First-principles data

| Compound | Space group | Case | Method | Remark | Result | experiment |
|---|---|---|---|---|---|---|
| strontia | P63/mmc | lattice fixed to that of BaO | GGA-PBEsol | - | calculated band gap 2.12 eV | unstrained SrO (Fm-3m): band gap = 5.7 eV |
| HgMn4STe4 | R3m | lattice fixed to that of Mg4HgSTe4 | PBEsol+DMFT | - | largest lasting moment of a d shell in the paramagnet 4.863 μB; largest instantaneous moment of a d shell 4.877 μB | - |
| LiPtTi4 | P4/mmm | -0.8% (110) biaxial strain | r²SCAN | - | strain normal to the (110) plane 0.549 % | - |
| CsNaPH | P3m1 | at 3 GPa | QSGW | - | calculated band gap 3.28 eV | - |
| BiInSb2S6 | R3m | - | HSE06+D3(BJ) | without LO-TO splitting | highest zone-center phonon frequency 302 cm⁻¹ | - |
| Ga3AlPSb3 | Amm2 | - | HSE | - | volume 26.8 Å³ per atom | - |
| NbSc3O | Pm-3m | - | WC | - | calculated band gap 0.00 eV | - |
| RhLaAs | I41md | -2.25% (001) biaxial strain | GGA-PBEsol | without LO-TO splitting | highest zone-center phonon frequency 252 cm⁻¹ | - |
| lutetia | Pnma | - | r²SCAN+D3(BJ)-ATM | - | mean electronic relative permittivity 4.525; long-wavelength refractive index (mean over directions) 2.127 | Lu2O3 (Ia-3): electronic permittivity = 4, refractive index = 1.9349 (at 589 nm) |
| AlGa3AsSb2P | Pm | - | HISS+SOC | - | mean electron effective mass 0.18 electron masses | - |
| Al2B3N5 | I-4m2 | +1% biaxial strain in the (100) plane | GGA-PBEsol | - | lowest optical phonon at the zone centre (negative if imaginary) 206.9 cm⁻¹ | - |
| In5P4As | I-4m2 | - | DD-r²SCANH | - | calculated band gap 1.20 eV | - |
| Mg2CaS3 | P-3m1 | - | PBEsol+D3(BJ) | - | volume 18.3 Å³ per atom | - |
| HoBa2SbO6 | Fm-3m | - | MACE-MPA-0 (machine-learned potential) | not the ground state | lowest optical phonon at the zone centre (negative if imaginary) 21.54 cm⁻¹ | - |
| TiZr2HfO8 | I-42m | +1% (001) biaxial strain | r²SCAN | - | lowest optical phonon at the zone centre (negative if imaginary) 99.08 cm⁻¹ | - |
| AlGaIn2P4 | Cm | -3.6% (100) biaxial strain | LDA | - | volume 21.1 Å³ per atom | - |
| Cu4As | I4/m | - | r²SCAN | without LO-TO splitting | highest zone-center phonon frequency 205 cm⁻¹ | - |
| EuMg2As2 | P-3m1 | -1.5% (0001) biaxial strain, out-of-plane dimension fixed | PBEsol+D3(BJ)+U | - | net magnetic moment 1.40 μB per atom | - |
| Pb2Hf | Cmcm | - | GGA-PBEsol | - | lowest optical phonon at the zone centre (negative if imaginary) 39.96 cm⁻¹ | - |
| AgCa2SrN | P4/mmm | - | r²SCAN | - | resistivity times mean free path, ρλ (along c) 19.73 10⁻¹⁶ Ω m² | - |
| caesium dichlorobromide | R-3m | - | r²SCAN | - | elastic constant C13 3.26 GPa; elastic constant C33 39.39 GPa; elastic constant C44 4.59 GPa; Poisson's ratio (Hill average) 0.278; longitudinal speed of sound in a polycrystal 2.492 km/s; transverse speed of sound in a polycrystal 1.382 km/s | - |
| 2H-CuScO2 | P63/mmc | [1-100] axis strained uniaxially by -1% | r²SCAN+D3(BJ)-ATM | - | static dielectric constant 12.2 | - |
| RuCuCaSi2 | I-4m2 | - | GGA-PBEsol | - | volume 16.0 Å³ per atom | - |
| Ga2AlAg3S6 | P31m | - | GGA-PBEsol | - | bulk modulus 84 GPa | - |
| Si3Sb4 | P63/m | - | BEEF-vdW | - | formation energy 0.42 eV per atom | - |
| Ga2In2AsSb3 | P-4m2 | - | PET-OMAD-S (machine-learned potential) | without LO-TO splitting | highest zone-center phonon frequency 212 cm⁻¹ | - |
| Mg3BeSe4 | P-43m | - | r²SCAN | - | formation energy -1.29 eV per atom | - |
| InLuB2O6 | R-3 | - | GGA-PBEsol | - | elastic constant C13 113.0 GPa; elastic constant C33 179.3 GPa; elastic constant C44 70.18 GPa; Poisson's ratio (Hill average) 0.312; longitudinal speed of sound in a polycrystal 6.374 km/s; transverse speed of sound in a polycrystal 3.334 km/s | - |
| V2W | I4/mmm | - | PET-OMat-S (machine-learned potential) | - | shear modulus (Hill average) 41.16 GPa; Young's modulus (Hill average) 115.8 GPa; elastic constant C11 299.8 GPa; elastic constant C12 156.6 GPa; elastic constant C13 160.3 GPa; elastic constant C33 302.9 GPa | - |
| GaTi2LaC | P4/mmm | - | PET-OMat-S (machine-learned potential) | - | lowest optical phonon at the zone centre (negative if imaginary) -99.41 cm⁻¹ | - |
| AlGaHgTe2Se2 | C2 | - | vdW-DF-cx | doubtful: it includes the strain energy of another functional's geometry | energy of mixing from HgGaAlTe4 and HgGaAlSe4 in the I-4 structure 8.596 meV/atom | - |
| InCuSiTe4 | I-4 | - | GGA-PBEsol | without LO-TO splitting | highest zone-center phonon frequency 347 cm⁻¹ | - |